C4H8N2O2S (P-1): theory against experiment

Volume: calculated: r2SCAN+rVV10 9.13 Å³/atom; r2SCAN+D4 9.36 Å³/atom; rVV10 9.29 Å³/atom; r2SCAN+D3(BJ) 9.267 Å³/atom; HSE06+D3 9.522 Å³/atom | measured: 9.64 Å³/atom (173 K, diffraction)